First-principles data

compound; space group; system; experiment; method; remark; result
hexagonal barium nickel trioxide; P6_3cm, no. 185; -; BaNiO3 (P63mc): volume 13.20 Å³/atom (diffraction); r2SCAN; -; volume 13.2 Å³/atom
tetragonal Ag2HgGeTe4; I-4, no. 82; temperature: 300, grain: 20, mass of: Hg, mass: 112.4; -; Boltzmann equation in r2SCAN+rVV10, with Hg's mass set to 112.4; -; "mean lattice thermal conductivity at 300 K by the Boltzmann equation in r2SCAN, with one element's mass changed 0.50 W/(m K); lattice thermal conductivity in its best direction at 300 K by the Boltzmann equation in r2SCAN, with one element's mass changed 0.53 W/(m K); lattice thermal conductivity in its worst direction at 300 K by the Boltzmann equation in r2SCAN, with one element's mass changed 0.43 W/(m K); ratio of the best direction's lattice thermal conductivity to the worst's at 300 K by the Boltzmann equation in r2SCAN, with one element's mass changed 1.25; mean lattice thermal conductivity with one isotope of each element at 300 K by the Boltzmann equation in r2SCAN, with one element's mass changed 0.50 W/(m K); mean width of the phonons, as a share of their frequency, at 300 K by the Boltzmann equation in r2SCAN, with one element's mass changed 7.67 %"
orthorhombic CdGaSbS; Pmn2_1, no. 31; -; -; r2SCAN; -; electronic permittivity by r2SCAN 9.10
triclinic Y4Ti3O12; P-1, no. 2; -; -; r2SCAN; -; volume 12.2 Å³/atom
SnS2; Fd-3m; -; -; AMSET without the carriers' screening of phonons (r2SCAN's bands fitted to HSE06's, with spin-orbit coupling); -; "share of polar phonons in the pure crystal's scattering of electrons at 600 K 99 %; ratio of the best axis's peak power factor with electrons at 600 K by AMSET to the worst axis's at that doping 1.0; peak power factor with electrons at 600 K by AMSET along the best axis 11.4 μW/(cm K²); conductivity with 10¹⁹ electrons per cm³ at 600 K by AMSET 27 S/cm; mobility with 10¹⁹ electrons per cm³ at 600 K by AMSET 17 cm²/(V s)"
D019 WIr3; P63/mmc; -; -; r2SCAN, for the best-conducting or the mean polarisation; above a zero of ε1 at 1.02 eV that is too damped to count; energy of the lowest plasmon for the best-conducting or the mean polarisation 13.88 eV
antifluorite disilver telluride; -; -; Ag2Te (α, monoclinic, P21/c): band gap 0.1 eV; r2SCAN+rVV10; -; calculated band gap 0.00 eV
Sr2Sn; Pnma; -; -; r2SCAN; -; magnetic moment 0.00 μB/atom